VAu5BeSb3 (Pm, No. 6)
functional: r2SCAN+rVV10
largest atomic moment: 2.14 μB
magnetisation: 0.00 T
size of the spin polarisation at Fermi level: 0.00 %

manganese monophosphide (MnP) (P63/mmc, No. 194)
functional: r2SCAN
energy of formation: -0.56 eV per atom
measured: MnP (CoP type): formation enthalpy -23 kcal/mol (298 K)

LaO2 (Cmcm, No. 63)
functional: HSE06
calculated least direct gap: 1.16 eV

Hg2Mn3O8 (C2/m, No. 12)
functional: derived from a Pourbaix diagram (r2SCAN+U, with tabulated energies of ions and oxides)
largest driving force per Mn atom to decompose in water at pH 14 from 0.6 to 1.5 V: 0.89 eV

Ga2TiO4Se (C2/m, No. 12)
functional: r2SCAN+U+rVV10
calculated band gap: 1.91 eV

YAl4N5 (Cmc21)
functional: r2SCAN
volume: 11.6 Å³ per atom

ScAg3Sb2 (P4/nmm, No. 129)
functional: r2SCAN+rVV10
energy of formation: -0.34 eV per atom

Ag3GaI4 (P1)
functional: r2SCAN+rVV10
energy of formation: -0.32 eV per atom

Mg6Ni3Fe2O12 (P-3m1, No. 164)
functional: r2SCAN+U
remark: the magnetic order is undecided
net moment: 0.12 μB per atom

Sc2BiTe (P63/mmc)
functional: r2SCAN
shear modulus: 38 GPa
Young's modulus: 96 GPa

L12 Fe3Ge
functional: r2SCAN+DMFT at 600 K with a fixed double counting
magnetic ions' share of the states at the poorer edge of the gap by DMFT, taken as 0 if there is no gap or a wide band sets it: 0.00 %
mean lasting moment of the Fe atoms by DMFT: 1.67 μB

LaSc3InN5 (P3, No. 143)
functional: r2SCAN
energy of formation: -1.55 eV per atom